hafnium germanate (HfGeO4) in Cmmm, No. 65 by r²SCAN -> theoretical bandgap 2.1 eV
WMoO6 in Pmn21, No. 31, free-standing 2D crystal, 2 layers by rev-vdW-DF2 -> conduction band minimum below the vacuum level 7.8 eV
Fe2CoNi in P4/mmm, No. 123 by DFT-LDA -> spin polarization P close to the Fermi level -55.10 %, largest single-site spin moment (m_max) 2.525 Bohr magnetons
GeSi5C5Sn in P3m1, B substituting for C (site 2 of 5), 20% B by GGA-PBE -> lattice parameter a 3.246 Å, cell parameter along the c axis 17.14 Å, average of the 4 shortest interatomic distances from the doping site 2.130 Å, relative variation of the volume per atom 1.946 %
BaAg2SnS4(001) surface in I222, No. 23, 8.3 Å film by GGA-PBE -> conduction band minimum below the vacuum level 4.0 eV
LiTi2O4 in Imm2, No. 44, N substituting for O (site 3 of 4), 1 in 20 by r²SCAN (remark: doubtful: the average over energy may be far from the value at the Fermi level itself, and can even change the other way) -> density of states N(E) averaged over approximately EF ± 0.4 eV 0.215 states/eV per atom
SnPb3SeS3 in Pm-3m, No. 221 by DFT-LDA -> bulk modulus 65 GPa
AuMn in Pm-3m, No. 221 by GGA-PBE -> density of states N(E) averaged over approximately EF ± 0.4 eV 0.582 states/eV per atom, largest single-site spin moment (m_max) 3.719 Bohr magnetons; vs expt.: AuMn (distorted CsCl type, P4/mmm): ordered moment 3.5 μB (for Mn)
CeIr2P2 in P4/nmm, (100) surface, 6.2 Å film by GGA-PBEsol -> density of states N(E) averaged over approximately EF ± 0.2 eV 1.513 states/eV per atom
InGaSe2 in P3m1, No. 156, free-standing 2D crystal, 3 layers by PBEsol+D3(BJ) (remark: doubtful) -> valence band maximum below the vacuum level 5.2 eV
CaSO4 in F-43m, (110) surface, 12.0 Å film by GGA-PBEsol -> mean distance to the closest neighbouring atom 1.610 Å, film thickness (nucleus to nucleus) 7.471 Å, closest atom–atom distance 1.476 Å
demicheleite-(I) (bismuth sulfoiodide) in Pnma, No. 62, Cl substituting for I, 1 in 8 by r²SCAN+D4 (remark: doubtful: it includes the strain energy of another functional's geometry) -> substitution energy -0.5 eV
SnSi2O6 in C2/c, No. 15, neutral Sn vacancy, 36-atom cell by PBEsol+D3 -> theoretical widest gap in the density of states around EF 2.933 eV, theoretical ε(lowest unoccupied) − ε(highest occupied) 0.000 eV
GaPN2O in Cm by PBE0@PBE -> theoretical bandgap 6.4 eV
sodium ferrite (NaFeO2) in C2/m, No. 12, Cd substituting for Fe, 1 in 8 by DFT-LDA -> net spin magnetic moment per cell 6 Bohr magnetons, largest single-site spin moment (m_max) 3.976 Bohr magnetons
monoclinic sodium hydroxide in P21/m, No. 11 by r²SCAN -> lattice parameter a 3.380 Å, b-axis length 3.373 Å, theoretical density 2.119 g/cc, mean distance to the closest neighbouring atom 1.404 Å, interaxial angle β in the conventional cell 105.9 degrees, closest atom–atom distance 0.962 Å; vs expt.: NaOH (Cmcm): density 2.03 g/cm³
C40 vanadium disilicide(0001) surface in P6422, No. 181, 12.6 Å film by BLYP -> density of states N(E) averaged over approximately EF ± 0.2 eV 0.601 states/eV per atom, spin polarization P close to the Fermi level -6.49 %, largest single-site spin moment (m_max) 1.115 Bohr magnetons
Ge3SSeTe in P3m1, No. 156, free-standing 2D crystal, 1 layer by rev-vdW-DF2 (remark: doubtful) -> valence band maximum below the vacuum level 5.8 eV
zinc-blende GaP in F-43m, neutral P vacancy, 32-atom cell by DFT-LDA (remark: doubtful) -> net spin magnetic moment per cell 0.283 Bohr magnetons, largest single-site spin moment (m_max) 0.021 Bohr magnetons
D022 tantalum trialuminide(100) surface, 15.3 Å film by RPBE (remark: doubtful: it includes the strain energy of another functional's geometry) -> surface energy per unit area 1.9 J m⁻²
Bi2OS2 in P4/nmm, No. 129, free-standing 2D crystal, 1 layer by r²SCAN+rVV10 -> theoretical bandgap 1.1 eV; vs expt.: Bi2OS2 (P4/nmm): optical gap 0.99 eV (from a Tauc plot that assumes a direct transition, at an unstated temperature, by diffuse reflectance, on a powder)
theta-alumina(001) surface, 10.9 Å film by HSE -> valence band maximum below the vacuum level 7.8 eV
Cd2Hg2SeTe3(11-20) surface in R3m, No. 160, 11.6 Å film by GGA-PBE -> theoretical minimum vertical band gap 0.607 eV
TiNiSi4(11-20) surface in R-3m, No. 166, 5.5 Å film by r²SCAN -> WF 4.7 eV
Mg2Zn2SSe3 in P3m1, P substituting for S, 1 in 4 by DFT-LDA (remark: doubtful: the moment doesn't fit the electron count, so bands are partly filled on this k-mesh) -> net spin magnetic moment per cell 0.778 Bohr magnetons, largest single-site spin moment (m_max) 0.421 Bohr magnetons
TiSe in P63/mmc, (10-10) surface, 8.7 Å film by GGA-PBEsol -> density of states N(E) averaged over approximately EF ± 0.2 eV 1.183 states/eV per atom
Ta2MoWO11 in R3m by PBE+D3(BJ) -> bulk modulus 50 GPa
MoSTe in P-3m1, No. 164, N substituting for S, under -0.8% of biaxial strain in the (0001) plane (on the ordered crystal's own axes), 1 in 8 by MACE-MPA-0+D3(BJ) (machine-learned potential) -> substitution energy 2.1 eV
tantalum pentoxide (Ta2O5) in Pmmn, No. 59, (010) face, 13.0 Å film by GGA-PBEsol -> mean distance to the closest neighbouring atom 1.929 Å, film thickness (nucleus to nucleus) 11.01 Å, closest atom–atom distance 1.880 Å
9R-ZnS in R3m, (11-20) surface, 7.6 Å film by GGA-PBEsol -> valence band maximum below the vacuum level 6.1 eV; vs expt.: ZnS (phase not stated): ionisation energy 7.5 eV (photothreshold)
CdZn5 in P-6m2, No. 187 by revTPSS -> density of states N(E) averaged over approximately EF ± 0.4 eV 0.271 states/eV per atom
LaRhGe3(100) surface in I4mm, No. 107, 6.6 Å film by WC -> density of states N(E) averaged over approximately EF ± 0.2 eV 0.369 states/eV per atom